Simulation summary

LDA run on Cs2CuIrCl6 (Fm-3m, cubic) (remark: doubtful: the gap is so narrow that the bands may be crossed or inverted) finished: calculated energy band gap = 0.09 eV
HSE06 run on Al8SiCN4S2 (Amm2, orthorhombic), -3% axial strain in the [100] direction finished: calculated energy band gap = 0.00 eV
evGW0@r²SCAN run on InAlAs2 (P3m1, trigonal), biaxially strained by -1% in the (11-20) plane finished: calculated energy band gap = 1.64 eV
r²SCAN+D3(BJ) run on WSn2S4Se2 (P-6m2, hexagonal), with the lattice vectors of WMo2S4Se2 finished: calculated energy band gap = 0.00 eV
HSE06 run on Lu3Ga2Al2N7 (R3m, rhombohedral) finished: calculated energy band gap = 1.53 eV
HISS run on C4H14Br2CoN2O6 (P2_1/c, monoclinic) finished: calculated energy band gap = 5.85 eV
HSE06 run on Sr2Bi2S7 (Imma, orthorhombic) finished: calculated energy band gap = 0.00 eV
r2SCAN run on VTi5Al2 (R-3m, rhombohedral) finished: calculated energy band gap = 0.00 eV
r²SCAN+rVV10 run on In3GaAs3Sb (P4/mmm, tetragonal) finished: calculated energy band gap = 0.00 eV
WC run on Lu2Cu2SrPbS6 (Amm2, orthorhombic) finished: calculated energy band gap = 1.55 eV
PBEsol run on NiPtAg12 (P-1, triclinic) finished: calculated energy band gap = 0.00 eV
r²SCANh run on InAl3Sb2As2 (R3m) finished: calculated energy band gap = 0.58 eV
AM05+SOC run on RuNiSi (P4/nmm, tetragonal) finished: calculated energy band gap = 0.00 eV
r²SCAN+SOC run on Pd5AuSn3 (P6_3/mcm, hexagonal) finished: calculated energy band gap = 0.00 eV
HSE06 run on Ba2InGaO5 (Cm, monoclinic), biaxially strained by -0.5% in the (001) plane finished: calculated energy band gap = 3.55 eV
LDA run on Cu4LiAl (C2/m, monoclinic), -1% axial strain in the [001] direction finished: calculated energy band gap = 0.00 eV
HSE06+D3 run on In7GaSe4S4 (P3m1), +1.5% uniaxial strain along [0001] finished: calculated energy band gap = 1.55 eV
HSE06+D3(BJ) run on AlGaS2Se (Cmc21) finished: calculated energy band gap = 3.16 eV
HSE06 run on Cs2GeCl5Br (I4mm, tetragonal), -1.5% axial strain in the [001] direction finished: calculated energy band gap = 3.25 eV
r2SCAN run on Ti3C2Si (P6_3/mmc, hexagonal), pressure: 3 GPa finished: calculated energy band gap = 0.00 eV; vs measured: Ti3C2Si (P63/mmc) at ambient pressure: band gap = 0 eV (a metal, no gap)
N12 run on Ti2TaMo5 (P42/mmc) finished: calculated energy band gap = 0.00 eV
PBEsol run on La4N2O3 (C2/m, monoclinic) finished: calculated energy band gap = 1.54 eV
rev-vdW-DF2 run on Zr4Se5S3 (Pm, monoclinic) finished: calculated energy band gap = 0.35 eV
HSE06 run on Hf2TaVS8 (P3m1, trigonal) finished: calculated energy band gap = 0.00 eV
PBE0 run on InGaB4As6 (Cm, monoclinic), -3% axial strain in the [001] direction finished: calculated energy band gap = 1.40 eV
GW (G₀W₀@r²SCAN) run on La3Li3Bi4 (I-43d, cubic) finished: calculated energy band gap = 0.65 eV
TASK run on lanthanum yttriate (LaYO3) (P2/c, monoclinic) finished: calculated energy band gap = 5.37 eV
HSE06 run on paraelectric lithium metaniobate finished: calculated energy band gap = 3.98 eV; vs measured: LiNbO3 (R3c): optical gap = 3.72 eV (single crystal, undoped)
HSE06 run on SrSbO3 (C2/m, monoclinic), with the lattice vectors of SrBiO3 finished: calculated energy band gap = 1.79 eV
PBEsol run on NiAg2CuIn2 (P3m1, trigonal), biaxially strained by -3% in the (0001) plane finished: calculated energy band gap = 0.00 eV
r²SCAN+D3(BJ) run on C8H14O4 (P1) finished: calculated energy band gap = 5.50 eV
r2SCAN run on C8H6N2O2Te4 (P-1, triclinic), pressure: 2 GPa finished: calculated energy band gap = 0.00 eV